When Al3NPAs (space group P3m1) is calculated with LDA, the average volume per atom is 17.1 Å^3/atom. When Li3NbS4 (space group P-43m) is calculated with BLYP, the G_VRH is 6.16 GPa, the E_VRH is 15.33 GPa, the elastic stiffness constant C11 is 27.09 GPa, the elastic stiffness constant C12 is 1.44 GPa and the elastic stiffness constant C44 is 3.59 GPa. When ordered Ge0.125Si0.875C (space group P3m1) (-0.75% [0001] uniaxial strain) is calculated with PET-OMat-S (machine-learned potential), the average volume per atom is 10.6 Å^3/atom. We ran SevenNet-l3i5+D3(BJ) (machine-learned potential) on Al2B4N5P (space group P3m1) (at 6 GPa) and found that its average volume per atom is 9.0 Å^3/atom. As measured, Fe0.5Ni0.5 (alloy, Fm-3m) has an ordered moment of 2.6 μB (for Fe, neutron diffraction and magnetometry). When L10 FeNi is calculated with r2SCAN, the near-Fermi-level density of states (DOS, window half-width ≈ 0.2 eV) is 0.566 states/eV per atom, the average Fermi velocity is 5.369 10⁵ m/s, the near-EF spin polarization is -51.21 % and the largest on-site spin moment is 2.832 μ_B. We ran r2SCAN on AuCu5Sn4Bi2 (space group Cm) and found that its near-Fermi-level density of states (DOS, window half-width ≈ 0.4 eV) is 0.363 states/eV per atom. When β-Fe2PO5 (space group I4_1/amd) is calculated with SCAN (remark: doubtful), the near-Fermi-level density of states (DOS, window half-width ≈ 0.4 eV) is 0.137 states/eV per atom. When a two-dimensional structure of InSbSe3 (cell parameters taken from BiSbSe3) is calculated with HSEsol, the calculated min. direct gap is 1.564 eV. When ordered Sn0.2Ge0.8Se0.4Te0.6 (space group Cm) is calculated with PET-MAD-S 1.6 (machine-learned potential), the average volume per atom is 27.4 Å^3/atom. We ran PBEsol on ZrMnCu2 (space group P4mm) and found that its net magnetization is 0.80 Bohr magnetons per atom. When Ru4IrCu3Al6 (space group Amm2) (shear strain of +1.5% between the [001] and [010] directions) is calculated with PET-MAD-S 1.6 (machine-learned potential), the energy relative to the unstrained structure is 0.479 meV per atom and the σ_shear is 0.823 GPa. As measured, GaSe (P63mc) has a band gap of 2.3 eV (film, 3 layers, 77 K, scanning tunnelling spectroscopy). We ran r²SCAN+D3(BJ)-ATM on delta-gallium selenide (+2.4% equibiaxial strain in (0001)) and found that its calculated min. direct gap is 0.912 eV.